First-principles data

HSE12 run on Cd4Hg2Se4TeS (Cm) finished: calculated lowest direct band-gap energy E_dir = 0.956 eV
HSE06 run on HAlO2 (R3m) finished: calculated lowest direct band-gap energy E_dir = 8.036 eV
AM05 run on orthorhombic Rb2Li2ZnCdSe4 (C222) finished: calculated lowest direct band-gap energy E_dir = 1.706 eV
M08-SO run on trigonal ordered Zn0.5Hg0.5Te (P3m1), (11-20)-plane biaxial strain: +1.5% finished: calculated lowest direct band-gap energy E_dir = 1.982 eV
HSE06 run on PbCdSe2 (R3m) finished: calculated lowest direct band-gap energy E_dir = 1.848 eV
HSE06 run on CsNO2 (Imm2) finished: calculated lowest direct band-gap energy E_dir = 4.615 eV
N12-SX run on SnS2 (R-3m), -1.6% biaxial strain in the (0001) plane finished: calculated lowest direct band-gap energy E_dir = 2.576 eV; vs measured: unstrained SnS2 (CdI2 type, P-3m1): smallest direct gap = 2.88 eV (single crystal, forbidden direct transitions, optical absorption)
r2SCAN run on orthorhombic Fr3CsPt2H4 (Amm2) finished: calculated lowest direct band-gap energy E_dir = 1.635 eV
GW (G₀W₀@r2SCAN) run on monoclinic SnF2 (C2/m) finished: calculated lowest direct band-gap energy E_dir = 3.850 eV
GW (G₀W₀@r2SCAN) run on Al2BP2As (P3m1), -0.5% biaxial strain in the (10-10) plane finished: calculated lowest direct band-gap energy E_dir = 2.225 eV
LDA run on In2O3 (P63/mmc) finished: calculated lowest direct band-gap energy E_dir = 0.968 eV; vs measured: In2O3 (Ia-3): band gap = 2.7 eV
PBEsol run on orthorhombic ScAlTa2O8 (Cmmm) finished: calculated lowest direct band-gap energy E_dir = 2.341 eV
HSE06+D3(BJ) run on trigonal ZrTi2S3Se3 (P3m1) finished: calculated lowest direct band-gap energy E_dir = 0.787 eV
PBEsol run on monoclinic ordered Cs0.25Rb0.75I2 (Cm) finished: calculated lowest direct band-gap energy E_dir = 1.277 eV
HSE06 run on tetragonal Mg4GeSe5 (I4/m), +1.5% biaxial strain in (001), no Poisson relaxation finished: calculated lowest direct band-gap energy E_dir = 1.780 eV
PBE0 run on ZnGa2SnN4 (Pmm2) finished: calculated lowest direct band-gap energy E_dir = 1.812 eV
evGW@r2SCAN run on MgSiO3 (C2/m) finished: calculated lowest direct band-gap energy E_dir = 8.902 eV; vs measured: MgSiO3 (enstatite, Pbca): band gap = 8.8 eV (300 K, normal-incidence specular reflectance)
HSE06 run on rhombohedral NaAg2AlF6 (R-3) finished: calculated lowest direct band-gap energy E_dir = 4.636 eV
HSE06 run on tetragonal AgHg2GaTe4 (I-42m) finished: calculated lowest direct band-gap energy E_dir = 0.555 eV
r2SCAN run on MgP4 (P21/c) finished: calculated lowest direct band-gap energy E_dir = 0.909 eV
HSE06 run on Y2ScInN4 (I4/mmm), at 3 GPa finished: calculated lowest direct band-gap energy E_dir = 1.698 eV
rMS-RPBEl run on tetragonal HfSn3O8 (P-4m2) finished: calculated lowest direct band-gap energy E_dir = 2.594 eV
PBE0 run on pyrite-type SiO2 (Pa-3), at 1.5 GPa finished: calculated lowest direct band-gap energy E_dir = 7.475 eV; vs measured: SiO2 (P42/mnm) at ambient pressure: optical gap = 8.75 eV (single crystal, 290 K, optical absorption threshold)
HSE06 run on tetragonal MgHfN2 (I4_1/amd), under uniaxial strain of +1.2% in the [100] direction finished: calculated lowest direct band-gap energy E_dir = 1.767 eV